Crystal & Space group & System & Functional & Remark & Result & experiment \\
\hline
tetragonal Pd$_2$PtAu & #123 & - & RPA@PBEsol & doubtful: it includes the strain energy of another functional's geometry & formation energy from the elements -0.05 eV/atom & - \\
Ba2GeO4 & Ama2 & - & DFT (PBEsol) & - & lowest ω$_{opt}$(Γ) (< 0 if imaginary) 54.68 cm-1; orientationally averaged electronic relative permittivity ε$_r$,∞ 3.654; polarization-averaged long-wavelength refractive index 1.912 & Ba2GeO4 (orthorhombic, Pnma): refractive index 1.87 (at 589 nm, greatest principal value) \\
monoclinic Li$_2$LuBiTe$_4$ & #10 & - & DFT (PBEsol) & - & calculated bandgap 1.26 eV & - \\
rock-salt TlBr & Fm-3m & - & DFT (PBEsol) & - & calculated bandgap 1.83 eV & TlBr (Pm-3m): band gap 2.7 eV \\
trigonal Na$_2$FeO$_2$ & #164 & - & DFT (PBEsol) & not the ground state & V/N 14.2 Å³/atom & - \\
tetragonal TaCu$_3$Al$_2$ & #123 & - & HSE06 hybrid DFT & - & calculated bandgap 0.00 eV & - \\
rhombohedral ordered Ge$_{0.25}$Si$_{0.75}$ & #160 & - & PBEsol on HSE06 bands + spin-orbit coupling & - & isotropic average of the electron mobility at room temperature 1166 cm² V⁻¹ s⁻¹; electron mobility (⊥ c, 300 K) 1166 cm² V⁻¹ s⁻¹; electron mobility along the c axis at room temperature 1166 cm² V⁻¹ s⁻¹; electron mobility μ$_n$ (avg. in strained plane, T = 300 K) 1166 cm² V⁻¹ s⁻¹; out-of-plane component of the electron mobility μ$_n$ under in-plane strain (300 K) 1166 cm² V⁻¹ s⁻¹; one-third of the trace of the hole mobility tensor at room temperature 1038 cm² V⁻¹ s⁻¹ & - \\
tetragonal Ti$_4$RhPd & #123 & ε$_{biax}$ = -2% in the (001) plane & PET-OMat-S (machine-learned potential) & - & lowest ω$_{opt}$(Γ) (< 0 if imaginary) 96.84 cm-1 & - \\
tetragonal Ti$_2$Pt$_2$NiCuAl$_2$ & #115 & at 10 gigapascals & PET-OMat-S (machine-learned potential) & without LO-TO splitting & ω$_{max}$(Γ) 349 cm-1 & - \\
Cr3Si-type Nb$_3$Rh & - & - & DFT-LDA & - & V/N 16.3 Å³/atom & volume 16.73 Å³/atom (diffraction) \\
tetragonal Ba$_2$NbS$_2$Se$_2$ & #139 & - & rMS-RPBEl & - & V/N 28.0 Å³/atom & - \\
orthorhombic SbF$_3$ & #40 & at 2 gigapascals & evGW0@r2SCAN & - & calculated direct gap E$_g$,dir 7.804 eV & - \\
rhombohedral YCd$_2$AsO$_6$ & #146 & - & HISS & - & V/N 11.9 Å³/atom & - \\
monoclinic ordered ZnGe$_{0.5}$Si$_{0.5}$N$_2$ & #6 & - & DFT (PBEsol) & doubtful & static relative permittivity 11.6 & - \\
tetragonal ordered Rb$_{0.5}$Na$_{0.5}$BeP & #99 & - & r2SCAN meta-GGA & doubtful & static relative permittivity 11.2 & - \\
rhombohedral IrPt$_3$Rh$_4$ & #166 & - & DFT (PBEsol) & - & c$_{33}$ 532.5 GPa; c$_{44}$ 133.2 GPa; Γ-point frequency of the computational cell's topmost phonon branch 236.6 cm-1; excess enthalpy over a mechanical mixture of R-3m IrRh and R-3m PtRh 19.50 meV atom⁻¹; Poisson's ratio (Voigt–Reuss–Hill average) 0.298; polycrystalline longitudinal sound velocity 5.328 km/s & - \\
hexagonal CaPt$_3$Cu$_2$ & #191 & - & HSE06 hybrid DFT & - & G$_H$ 68.13 GPa; E$_{Hill}$ 176.7 GPa; c$_{11}$ 251.3 GPa; c$_{12}$ 102.1 GPa; c$_{13}$ 83.65 GPa; c$_{33}$ 263.3 GPa & - \\
monoclinic Ba$_2$TcH$_7$ & #8 & shear strain of +6.75% between the [001] and [010] directions & PBEsol+DMFT & - & max. long-lived d moment (PM state) 0.000 μB; largest instantaneous d-electron local moment 1.437 μB & - \\
rhombohedral Cs$_2$RbRhF$_6$ & #148 & - & DFT-LDA & - & orientationally averaged electronic relative permittivity ε$_r$,∞ 2.674; polarization-averaged long-wavelength refractive index 1.635; n$_e$ − n$_o$ 0.000 & - \\
trigonal HfSnSe$_2$Te$_2$ & #164 & - & HSE06+D3(BJ) & - & V/N 26.2 Å³/atom & - \\
tetragonal ZrAgGa$_2$ & #123 & ε$_{biax}$ = -1.5% in the (001) plane & PET-OMAD-S (machine-learned potential) & - & strain energy 4.566 meV atom⁻¹; average in-plane stress (σ$_{xx}$ + σ$_{yy}$)/2 (tensile > 0) -2.898 GPa & - \\
SrPbCu2Sb2 & P-3m1 & - & DFT-LDA & - & D(E) averaged from about 0.2 eV below to about 0.2 eV above E$_F$ 0.198 states/eV per atom & - \\
monoclinic PtTa$_2$S$_4$Se$_2$ & #12 & - & r2SCAN+D3(BJ) & - & V/N 20.2 Å³/atom & - \\
trigonal Al$_2$WO$_6$ & #162 & - & DFT (PBEsol) & without LO-TO splitting & ω$_{max}$(Γ) 860 cm-1 & - \\